DFT results

## As1 Bi2 Sb1 Se3 Te3 (Pm)
HSE06+D3(BJ) results
calculated energy band gap: 0.18 eV

## Al6 Co1 Ni1 Ru4 (010) (Cmmm), 6.2 Å thick film
r²SCAN results
calculated energy band gap: 0.00 eV

## Hf6 O16 Sn1 Zr1 (Amm2)
HSE results
calculated energy band gap: 5.70 eV

## fluorite-type SrCl2 (110), 17.1 Å thick film
HSE06@PBE results
calculated energy band gap: 5.85 eV
lab value: bulk SrCl2 (Fm-3m): band gap = 7.5 eV (Cl K and L2)

## Fe2 Ni3 (100) (C2/m), 7.1 Å thick film
GGA-PBEsol results
calculated energy band gap: 0.00 eV

## ordered Hf0.5Zr0.5O2 (P21/m)
HSE06@PBE results
calculated energy band gap: 6.23 eV

## C1 Nb2, (10-10) film, slab thickness of about 8 Å
RPBE results
calculated energy band gap: 0.00 eV

## Si5GeC6 (P31m)
GGA-PBEsol results
calculated energy band gap: 2.20 eV

## SnPb3O4 (I4mm)
HSE03 results
calculated energy band gap: 1.34 eV

## Cu1 O2 Sn1 (P4mm), sheet, thickness of 2 layers
r²SCAN results
calculated energy band gap: 0.00 eV

## Hf1 Pd1 Si1 (010) (Pnma), 5.8 Å thick film
AM05 results
calculated energy band gap: 0.00 eV

## Ga2AlP2Sb (P3m1), (11-20) surface, 8.1 Å film
rSCAN results
calculated energy band gap: 1.21 eV

## MgCdSSe (R3m)
PBE+D4 results
calculated energy band gap: 1.73 eV

## ilmenite NaSbO3 (R-3), (11-20) surface, 10.7 Å film
GGA-PBEsol results
calculated energy band gap: 2.09 eV
lab value: bulk NaSbO3 (ilmenite, R-3): band gap = 3.6 eV

## Hf1 O4 V1 (I41md)
r²SCAN results
calculated energy band gap: 0.00 eV

## LuGa3 (Pm-3m), (111) surface, 9.6 Å film
GGA-PBEsol results
calculated energy band gap: 0.00 eV
lab value: bulk LuGa3 (Pm-3m): band gap = 0 eV (a metal, no gap)

## lautite (CuAsS) (Pnma), (100) surface, 22.5 Å thick film
LDA results
calculated energy band gap: 0.00 eV

## Ag2 Ba1 Se4 Ti1 (010) (I222), 3.7 Å thick film
GGA-PBEsol results
calculated energy band gap: 1.44 eV

## matlockite-type PbFI
HSE06@PBE results
calculated energy band gap: 2.52 eV

## Ba2 Ge4 Ni5 (C2/m)
WC results
calculated energy band gap: 0.00 eV

## Au2 Pd1 (001) (Cmcm), 6.2 Å thick film
GGA-PBE results
calculated energy band gap: 0.00 eV

## GeCrTe3 (R-3), sheet, 1 layer
rev-vdW-DF2 results
calculated energy band gap: 0.26 eV
lab value: bulk GeCrTe3 (R-3): band gap = 0.6 eV (indirect, approximate)

## As1 Ga1 (110), 6.1 Å thick film
LDA results
calculated energy band gap: 0.28 eV
lab value: bulk As1 Ga1 (F-43m): band gap = 1.43 eV (bulk)

## Al2 La1 O6 Sc1 (100) (Imm2), 10.7 Å thick film
GGA-PBE results
remark: doubtful: the cells may differ in a second way, such as a distortion that only some of them made, so their differences needn't come from the stated change
calculated energy band gap: 3.45 eV

## I2 N2 Ti1 Zr1 (Pmm2)
GLLB-SC results
calculated energy band gap: 1.23 eV

## Hf3ZrS2Se4Te2, sheet
HSEsol results
calculated energy band gap: 0.68 eV

## rock salt NbC (110) (Fm-3m), 9.4 Å thick film
GGA-PBE results
calculated energy band gap: 0.00 eV
lab value: bulk NbC (Fm-3m): band gap = 0 eV (a metal, no gap)

## Mg1 S1 Se1 Sn1 (11-20) (R3m), 5.9 Å thick film
vdW-DF2 results
calculated energy band gap: 1.72 eV

## fergusonite YNbO4 (110), 14.4 Å thick film
optB88-vdW results
calculated energy band gap: 3.45 eV
lab value: YNbO4 (C2/c): optical gap = 4.4 eV (at an unstated temperature, from Tauc plots of transmittance, on a single crystal)

## Al1 N1
r²SCAN results
calculated energy band gap: 4.66 eV
lab value: band gap = 6.2 eV (2H, 300 K)

## W2GeSi3 (Cmmm), (010) surface, 7.9 Å film
GGA-PBE results
calculated energy band gap: 0.00 eV

## Si5C (I-4m2), (100) surface, 5.4 Å film, hydrogen-capped
GGA-PBEsol results
calculated energy band gap: 0.20 eV